| Crystal | Symmetry | System | Functional | Remark | Calculated E_gap [eV] | lab value |
|---|---|---|---|---|---|---|
| Hf2S3Se | Pm | - | HSE06+D3 | - | 1.55 | - |
| Pb4Mg2S3Se3 | C2/m | - | HSE06 hybrid DFT | - | 1.14 | - |
| TiNi | P4/nmm | - | WC | - | 0.00 | TiNi (austenite, Pm-3m): band gap = 0 eV (metallic, no gap) |
| MoPtS3Te | P3m1 | - | r2SCAN-L | - | 0.00 | - |
| FeRhPt4 | Amm2 | - | HISS | - | 0.00 | - |
| In2TeN | P4/mmm | - | DFT (PBEsol) | - | 0.00 | - |
| Ti3PtSe8 | P-3m1 | in the Hf3PtSe8 lattice | r2SCAN+D3(BJ) | doubtful: the gap is so narrow that the bands may be crossed or inverted | 0.06 | - |
| BaSr2CaTe4 | P2/m | ε_biax = -0.5% in the (100) plane | rev-vdW-DF2 | - | 1.53 | - |
| LiC2O2 | C2/m | - | DD-PBE0 | - | 5.35 | - |
| MgSc3Cu2 | P4/mmm | - | HSE06 hybrid DFT | - | 0.00 | - |
| Hf3Zr3AuSn | R3 | - | N12 | - | 0.00 | - |
| YWF6 | Fm-3m | - | DFT (PBEsol) | - | 0.00 | - |
| Ga4AlSb5 | Imm2 | - | r2SCAN meta-GGA | - | 0.68 | Al0.2Ga0.8Sb (alloy, F-43m): band gap = 0.94 eV (300 K, cast ingot, p-type 8.6e17 to 2.8e18 cm-3, optical) |
| SrCa4CdSe6 | C2/m | - | HISS+SOC | - | 3.24 | - |
| Sb3AlN3P | P3m1 | on the lattice of In3AlN3P | vdW-DF-cx | - | 0.00 | - |
| A-La2O3 | - | [1-100], [0001] shear strain component = +1.8% | sX-LDA | - | 4.95 | unstrained La2O3 (P-3m1): band gap = 6.0 eV |
| VP4 | C2/m | - | HISS | - | 0.00 | - |
| Zn4As2IBr | I-4 | +1.6% biaxial strain in the (100) plane, other dimensions held | HSE06 hybrid DFT | - | 2.09 | - |
| Rb2KInBr4 | P2/m | - | r2SCAN0+SOC | - | 4.76 | - |
| WMo5C6 | P-6m2 | - | optB88-vdW | - | 0.00 | - |
| LaLuCu2O2Te2 | P4mm | - | B1WC | - | 2.08 | - |
| BaCu2In | R-3m | on the lattice of BaPt2In | r2SCAN meta-GGA | - | 0.00 | - |
| BaHgSe2 | Amm2 | ε_[100] = +2%, uniaxial | r2SCAN+D3(BJ)+SOC | - | 1.39 | unstrained BaHgSe2 (Pmc21): band gap = 1.56 eV (optical diffuse reflectance spectroscopy) |
| alpha-CaF2 | - | [110], [001] shear strain component = +1.12% | HSE06 hybrid DFT | - | 9.31 | unstrained CaF2 (Fm-3m): band gap = 11.8 eV |